Computed values

HSE06 hybrid DFT gives the (11-20) surface of GaAlAsSb in P3m1 (8.4 Å film) a calculated E_g^dir of 1.911 eV.
PBE+D3(BJ) gives an ultrathin sheet of monoclinic indium monoselenide in No. 12 (1-layer) a calculated E_g^dir of 2.015 eV. When bulk InSe (layered) is measured, the smallest direct gap is 1.42 eV (optical).
HSE06@PBE gives the (110) facet of cadmium germanium phosphide chalcopyrite (d_slab = 6.1 Å) a calculated E_g^dir of 1.181 eV. Measurements on bulk CdGeP2 (I-42d) find a band gap of 1.8 eV.
HSEsol gives GST124 in No. 160 a calculated E_g^dir of 0.436 eV.
HSE06@PBE gives zinc telluride in No. 216 a calculated E_g^dir of 2.083 eV. When it is measured, the band gap is 2.2 eV (cubic, 298 K).
GLLB-SC gives the (010) facet of AsGa₃P₂ in No. 44 (d_slab = 5.8 Å) a calculated E_g^dir of 1.585 eV.
DFT (PBEsol) predicts that the (11-20) surface of CuPt-ordered In2AsSb in R3m (4.5 Å film) has a calculated E_g^dir of 1.482 eV. As measured, InAs0.50Sb0.50 (alloy, zinc blende, F-43m) has a band gap of 0.11 eV (film, 5 K, magneto-infrared transmission).
WC gives zinc-blende BP in F-43m a calculated E_g^dir of 3.378 eV. Measurements on BP (F-43m) find a smallest direct gap of 4.25 eV (film, photo- and electroreflectance).
HSE06@PBE gives the (100) facet of Mg₂O₃Zn in No. 12 (d_slab = 6.4 Å) a calculated E_g^dir of 4.072 eV.
PBE0@PBE predicts that the (010) surface of Ga2AlNP2 in Cm (3.7 Å film) has a calculated E_g^dir of 4.156 eV.
PBE0@PBE gives the (10-10) surface of wurtzite GaAs in P63mc (17.5 Å film) a calculated E_g^dir of 1.898 eV. Experiment gives bulk GaAs (sphalerite, F-43m) a band gap of 1.43 eV (at Γ).
rSCAN predicts that a (001)-oriented film of rubidium bromide (~10 Å thick, outermost Rb replaced by Cs) has a calculated E_g^dir of 4.899 eV.
HSE03 predicts that STeZn₂ in No. 156 has a calculated E_g^dir of 1.087 eV.
DFT (PBE) predicts that MgZn4S5 in R3m has a calculated E_g^dir of 2.150 eV.
HSE06@PBE predicts that an ultrathin sheet of palladium thiophosphate in No. 164 (1-layer) has a calculated E_g^dir of 2.966 eV.
DFT (PBEsol) gives the (0001) facet of rhombohedral indium sesquioxide (d_slab = 9.7 Å) a calculated E_g^dir of 1.447 eV. When bulk In2O3 (cubic bixbyite, Ia-3) is measured, the band gap is 2.9 eV.